Au2CdSiSeS2Te (space group Cm); TPSS (remark: doubtful: it includes the strain energy of another functional's geometry); energy of mixing from Au2CdSiS3Te and Au2CdSiSe3Te in the Cm structure: 0.759 meV/atom
YGaAl3N5 (space group Imm2); PBEsol; volume: 12 Å³ per atom
ordered In0.8Al0.2P (space group I-4); PBEsol; electron effective mass: 0.08 electron masses
cubic pyrochlore Ca2Ta2O7, at 5 GPa; r2SCAN; static dielectric constant: 50; vs experiment: Ca2Ta2O7 (monoclinic weberite polytype) at ambient pressure: static permittivity 22.6 (ceramic, microwave frequency, corrected for porosity)
TiRuAl2 (space group P-6m2); PET-OMAD-S (machine-learned potential) (remark: without LO-TO splitting); highest zone-center phonon: 372 cm⁻¹
beta-TaNO, +1% biaxial strain in the (001) plane; DD-r2SCANH; calculated band gap: 3.2 eV; vs experiment: unstrained TaNO (P21/c): optical gap 2.4 eV (at an unstated temperature, by diffuse reflectance)
GaAl2P3 (space group P31m); GFN1-xTB (tight binding); volume: 22 Å³ per atom
PbGe8Si3 (space group P3m1), +1.5% shear strain between [1-100] and [11-20]; PBEsol (remark: without LO-TO splitting); highest zone-center phonon: 378 cm⁻¹
Pt7Al (space group Fm-3m), on the lattice of Ir7Al; LDA (remark: doubtful); density of states within about 0.2 eV of the Fermi level: 0.996 states/eV per atom
WZnAl2 (space group I-4m2); HSE06; shear modulus (Hill average): 116.1 GPa; Young's modulus (Hill average): 279.8 GPa; elastic constant C11: 282.6 GPa; elastic constant C12: 130.1 GPa; elastic constant C13: 69.83 GPa; elastic constant C33: 317.9 GPa
CaCu4In (space group F-43m); PBEsol; formation energy: -0.2 eV per atom
KNaAl2Si2 (space group P4mm); LDA; formation energy: -0.1 eV per atom